{"compound": "trigonal Nb3 S2 Te4", "space_group": "P3m1", "system": "at p = 4.5 GPa", "method": "r2SCAN+D3(BJ)", "N(E) within ~0.2 eV of EF [states/eV per atom]": 0.957}
{"compound": "orthorhombic Cu6 Ga1 Sb1", "space_group": "Pmm2", "system": "[001], [100] shear strain component = +6.75%", "method": "AM05", "N(E) within ~0.2 eV of EF [states/eV per atom]": 0.266, "ΔE vs. the undeformed cell [meV per atom]": 10.40, "shearing stress [GPa]": 3.759}
{"compound": "Mg3InTe4", "space_group": "Cmmm", "method": "OFR2", "N(E) within ~0.2 eV of EF [states/eV per atom]": 0.181}
{"compound": "trigonal Ge1 Pb1 Si1", "space_group": "P-3m1", "system": "(0001) in-plane biaxial strain of -2.4%", "method": "DFT (r2SCAN)", "N(E) within ~0.2 eV of EF [states/eV per atom]": 0.332, "mean biaxial stress (tension positive) [GPa]": -0.320}
{"compound": "tetragonal Ag1 Sc1 Si2", "space_group": "P4/nmm", "method": "hybrid DFT (HSE06)", "N(E) within ~0.2 eV of EF [states/eV per atom]": 0.382}
{"compound": "BaAgAl3", "space_group": "I4mm", "method": "DFT (r2SCAN)", "N(E) within ~0.2 eV of EF [states/eV per atom]": 0.424, "polycrystalline shear modulus in the Voigt-Reuss-Hill approximation [GPa]": 35.13, "Young's modulus E in the Hill approximation [GPa]": 87.34, "elastic tensor component C11 [GPa]": 107.0, "elastic tensor component C12 [GPa]": 16.92, "elastic tensor component C13 [GPa]": 44.90}
{"compound": "Hg2PbSiAs4", "space_group": "I-42m", "method": "SCAN", "N(E) within ~0.2 eV of EF [states/eV per atom]": 0.211}
{"compound": "monoclinic C1 Ca2 Fe2 Sn2", "space_group": "C2/m", "system": "lattice parameters set to Ca2Fe2Ge2C values", "method": "DFT (PBEsol)", "N(E) within ~0.2 eV of EF [states/eV per atom]": 0.456}
{"compound": "trigonal Au2 In2 Sb1", "space_group": "P-3m1", "method": "DFT (r2SCAN)", "remark": "doubtful", "N(E) within ~0.2 eV of EF [states/eV per atom]": 0.359}
{"compound": "tetragonal Cd2 Ge1 In1 Sr1", "space_group": "I4mm", "method": "r2SCAN+rVV10", "N(E) within ~0.2 eV of EF [states/eV per atom]": 0.217}
{"compound": "Fe2AlB2", "space_group": "Cmmm", "method": "r2SCAN+SOC", "N(E) within ~0.2 eV of EF [states/eV per atom]": 0.142, "maximum local spin moment [μB]": 1.600, "maximum magnitude of the site-projected orbital moment [μB]": 0.007, "experiment": "ordered moment = 1.19 μB (powder, for Fe, 2 K, saturation magnetization per Fe atom)"}
{"compound": "tetragonal Si1 Ta7", "space_group": "I4/mmm", "method": "vdW-DF-cx", "N(E) within ~0.2 eV of EF [states/eV per atom]": 1.030}